Simulation summary

Q: What does CHGNet 0.3.0 (machine-learned potential) give for Ga2PAs (space group P3m1, No. 156) (at 1.5 GPa)?
A: The mean atomic volume is 22 Å3/atom.

Task: estimate the rigid-ion Morse (force field) result for SnTiBa2O6 (space group P4/mmm, No. 123) (-1% biaxial strain in the (110) plane).
Answer: strain energy per atom 2.806 meV/atom and avg. in-plane stress (+ = tension) -3.397 GPa

Q: What does DFT (LDA) give for ZrHfSr2O6 (space group P4/mmm, No. 123)?
A: The theoretical band gap is 3.4 eV.

Q: What does WC give for tellurium (space group C2/m, No. 12) (at 4 GPa) (remark: doubtful: it includes the strain energy of another functional's geometry)?
A: The enthalpy difference with respect to the Pm-3m structure is 8.05 meV/atom.

Task: estimate the DFT-PBEsol result for palladium diselenide (space group Pa-3, No. 205).
Answer: length of lattice vector a 6.155 Å, density 7.530 g/cc and nearest-neighbor distance averaged over all atoms 2.487 Å
Experimentally, PdSe2 (distorted pyrite-type orthorhombic, Pbca) has a density of 6.77 g/cm³.

Task: estimate the DFT-r2SCAN result for FeLiSbO4 (space group Imma, No. 74).
Answer: net magnetic moment μ 0.0 μB/atom

Task: estimate the HSE06@PBE result for KCsBrI (space group P4mm, No. 99) (+2% biaxial strain in the (100) plane, other dimensions held).
Answer: theoretical lowest direct bandgap 4.942 eV

Task: estimate the optB88-vdW result for Al2CuIr (space group P6_3mc, No. 186) (+2.4% uniaxial strain along [1-100]).
Answer: mean atomic volume 15 Å3/atom

Q: What does LAK give for SnHfGe2O8 (space group Cmm2, No. 35)?
A: The mean atomic volume is 11 Å3/atom.

Task: estimate the DFT-HSE06 result for a sheet of Pt2TiS2Se4.
Answer: theoretical band gap 1.4 eV

Q: What does PET-MAD-S 1.6 (machine-learned potential) give for In2S2Se (space group Cc)?
A: The mean atomic volume is 23 Å3/atom.

Q: What does DFT (LDA) give for CaBaF2Cl2 (space group P4mm, No. 99)?
A: The effective mass of electrons is 0.56 m_0.

Q: What does DFT-PBE give for Ag6BiSbSe6 (space group R3) (+3% shear strain between [11-20] and [1-100])?
A: The hole conductivity effective mass (directional harmonic mean) is 0.475 m_0, the strain energy per atom is 0.832 meV/atom and the shearing stress is 0.347 GPa.

Q: What does rigid-ion Morse (force field) give for Sc2Zn2O5 (space group P6_3/mmc, No. 194) (-1.5% biaxial strain in the (11-20) plane)?
A: The strain energy per atom is 3.368 meV/atom and the avg. in-plane stress (+ = tension) is -2.883 GPa.

Q: What does DFT-r2SCAN give for YLuAl2O6 (space group P-3m1) (+2% biaxial strain in the (10-10) plane)?
A: The c lattice constant is 11.66 Å, the density is 5.839 g/cc, the nearest-neighbor distance averaged over all atoms is 1.937 Å, the minimum first-shell coordination distance d_min of Lu is 2.223 Å, the maximum first-shell bond length around lutetium is 2.247 Å and the (10-10) out-of-plane strain is -2.000 %.

Q: What does DFT-PBEsol give for Si2GeSn (space group P-4m2, No. 115)?
A: The minimum optical phonon frequency ω_min at the Γ point (imaginary modes negative) is 71.28 cm⁻¹.

Task: estimate the DFT (LDA) result for AgCuCs6O2 (space group P-6m2, No. 187) (-1.5% biaxial strain in the (0001) plane).
Answer: theoretical lowest direct bandgap 1.492 eV

Task: estimate the revTPSS result for NbZrC2 (space group P4/mmm, No. 123).
Answer: electronic density of states near the Fermi level (within about 0.2 eV) 0.310 states/eV per atom and ⟨v_F⟩ 6.748 10⁵ m/s

Task: estimate the PET-MAD-S 1.6 (machine-learned potential) result for B2 AuZn (space group Pm-3m) (+2% biaxial strain in the (001) plane).
Answer: strain energy per atom 0.835 meV/atom and avg. in-plane stress (+ = tension) 0.444 GPa

Q: What does PET-OMat-S+D3(BJ) (machine-learned potential) give for InNaS2 (space group R-3m, No. 166) (+2.4% biaxial strain in the (0001) plane)?
A: The strain energy per atom is 8.803 meV/atom and the avg. in-plane stress (+ = tension) is 2.785 GPa.

Q: What does DFT-PBEsol give for Mn2AlP (space group P21) (remark: doubtful: it includes the strain energy of another functional's geometry)?
A: The enthalpy of formation is -0.5 eV atom⁻¹.

Q: What does DFT-PBEsol give for ZrTiSe4 (space group P-4m2)?
A: The density is 5.727 g/cc, the nearest-neighbor distance averaged over all atoms is 2.615 Å, the length of lattice vector a is 4.501 Å, the c lattice constant is 6.510 Å and the ⟨d_NN⟩ (Se site, 2-fold coordination) is 2.615 Å.

Q: What does DFT-PBE give for HfTiN (space group Cmmm) (-2% biaxial strain in the (010) plane)?
A: The maximum first-shell bond length around nitrogen is 2.222 Å and the (010) out-of-plane strain is 1.135 %.

Q: What does DFT-PBE give for cubic perovskite lanthanum aluminum oxide (+1.5% biaxial strain in the (001) plane)?
A: The theoretical band gap is 3.1 eV.
When unstrained LaAlO3 (phase not stated) is measured, the band gap is 5.8 eV.

Q: What does PET-OMat-S (machine-learned potential) give for RuMoSi (space group F-43m, No. 216)?
A: The minimum optical phonon frequency ω_min at the Γ point (imaginary modes negative) is 232.7 cm⁻¹.

Task: estimate the PET-OMAD-S (machine-learned potential) result for TlAgTe (space group Pnma, No. 62) (+0.8% biaxial strain in the (001) plane).
Answer: mean atomic volume 27 Å3/atom
As measured, unstrained TlAgTe (Pnma) has a volume of 27.44 Å³/atom (diffraction).

Task: estimate the DFT-PBEsol result for Cd2Cs2Cl3Br3 (space group Pmm2, No. 25).
Answer: mean atomic volume 31 Å3/atom

Q: What does rigid-ion Morse (force field) give for cubic SrZrO3 (space group Pm-3m) (at 7.5 GPa)?
A: The mean atomic volume is 14 Å3/atom.
In experiments on SrZrO3 (Pnma) at ambient pressure, the volume is 13.79 Å³/atom (diffraction).

Task: estimate the PET-OMat-S (machine-learned potential) result for Sn5Ge3 (space group Cm, No. 8) (+2% uniaxial strain along [010]).
Answer: mean atomic volume 32 Å3/atom

Q: What does DFT-PBEsol give for Zn3SeTe2 (space group I-4m2, No. 119) (Imm2 order)?
A: The length of lattice vector a is 4.190 Å, the c lattice constant is 17.68 Å, the density is 5.674 g/cc and the nearest-neighbor distance averaged over all atoms is 2.543 Å.

Task: estimate the DFT-PBE result for Pd5La (space group P6/mmm, No. 191) (-1.5% biaxial strain in the (0001) plane).
Answer: electronic density of states near the Fermi level (within about 0.2 eV) 0.793 states/eV per atom, strain energy per atom 5.946 meV/atom and avg. in-plane stress (+ = tension) -3.641 GPa

Q: What does DFT-PBEsol give for ZnMg3O4 (space group P4/mmm, No. 123)?
A: The Voigt–Reuss–Hill shear modulus is 110.5 GPa, the modulus of elasticity (Hill average) is 271.6 GPa, the C11 is 325.3 GPa, the C12 is 67.43 GPa and the C13 is 108.0 GPa.